| Formula | Symmetry | Case | lab value | Functional | Remark | Result |
|---|---|---|---|---|---|---|
| ordered MoS0.5SeTe0.5 | P-3m1, #164 | - | - | MACE-MPA-0 (machine-learned potential) | doubtful: it includes the strain energy of another functional's geometry | formation energy per atom -0.56 eV per atom |
| Ge2PbC3 | P3m1 | - | - | GGA-PBEsol | - | cell volume per atom 14.3 A^3/atom |
| ordered AgGa0.5Al0.5Te2 | I-4, #82 | - | - | GGA-PBE | - | orientationally averaged effective hole mass (harmonic average) 0.161 mₑ |
| m-hafnium oxide | - | ε_biax = +1% in the (010) plane, all other strains zero | - | GGA-PBEsol | - | ⟨dNN⟩ 2.080 angstrom; minimum distance from O to its nearest neighbors 2.045 angstrom; longest O bond length in the first coordination shell 2.254 angstrom |
| ordered ZnS0.75Te0.25 | Cm, #8 | - | - | Stillinger-Weber (force field) | - | bulk modulus K 86 GPa |
| CoCu4Ni | R-3m, #166 | - | - | WC | - | net magnetization 0.27 μ_B/atom |
| FeGeH2 | Cmmm, #65 | - | - | GGA-PBE | - | cell volume per atom 8.6 A^3/atom |
| Cu2MgSnS4 | I-4 | +3% biaxial strain in the (001) plane, other dimensions held | - | PET-MAD-S 1.6 (machine-learned potential) | - | strain energy 15.21 meV per atom; mean in-plane stress σ∥ (positive = tensile) 3.707 GPa |
| beta-Si3N4 | P63/m | at 9 GPa | Si3N4 (P63/m) at ambient pressure: electronic permittivity 4 | GGA-PBEsol | - | lowest zone-centre optic mode frequency (negative when imaginary) 166.4 cm^-1; average high-frequency dielectric constant 4.262 |
| BaSrZr2O6 | R3m | +0.75% biaxial strain in the (0001) plane | - | MACE-MPA-0 (machine-learned potential) | - | strain energy 1.402 meV per atom; mean in-plane stress σ∥ (positive = tensile) 1.964 GPa |
| BiLiO6Zr2 | P4/mmm, #123 | - | - | GGA-PBE | - | lowest zone-centre optic mode frequency (negative when imaginary) -236.9 cm^-1 |
| ordered Sn0.5Si0.5O2 | C2, #5 | - | - | GGA-PBEsol | - | formation energy per atom -2.07 eV per atom |
| Bi2BrO4Pr | P4/mmm, #123 | - | - | HSE | - | net magnetization 0.24 μ_B/atom |
| Pb3HfTi2O9 | Cmmm | at 8 GPa | - | GGA-PBEsol | - | theoretical min. direct gap 2.038 eV |
| CaCuOS | Pmmm, #47 | under 20 GPa pressure | - | GGA-PBEsol | - | D(E) averaged from about 0.2 eV below to about 0.2 eV above EF 0.238 states/eV per atom; average vF 6.381 10⁵ m/s |
| AuLa2Zn | P4/mmm, #123 | - | - | GGA-PBE | - | D(E) averaged from about 0.2 eV below to about 0.2 eV above EF 0.938 states/eV per atom; average vF 3.352 10⁵ m/s |
| BeZn3S4 | P3m1 | +2% biaxial strain in the (11-20) plane | - | PBE0@PBE | - | theoretical bandgap 4.25 eV |
| C5Si4Ti | R3m, #160 | - | - | PET-MAD-S 1.6 (machine-learned potential) | - | formation energy per atom -0.29 eV per atom |
| InBNSb | P3m1 | +1.5% biaxial strain in the (11-20) plane, other dimensions held | - | GGA-PBEsol | - | ⟨dNN⟩ 1.904 angstrom; minimum distance from Sb to its nearest neighbors 2.317 angstrom; longest Sb bond length in the first coordination shell 2.317 angstrom |
| NbO6SnSr2 | P4/mmm, #123 | under 2.5 GPa pressure | - | GGA-PBEsol | - | theoretical bandgap 0.00 eV |
| Cl9In5 | R-3c, #167 | under 6 GPa pressure | - | HSE06@PBE | - | theoretical bandgap 2.84 eV |
| α-cesium lead iodide | Pm-3m, #221 | - | - | PET-MAD-S 1.6+D3(BJ) (machine-learned potential) | without LO-TO splitting | top zone-centre optical mode 88 cm^-1 |
| cubic perovskite lead titanate | - | - | - | LDA | - | theoretical min. direct gap 1.595 eV |
| ordered CdS0.5Se0.5 | P3m1, #156 | - | - | GGA-PBE | - | theoretical min. direct gap 0.594 eV |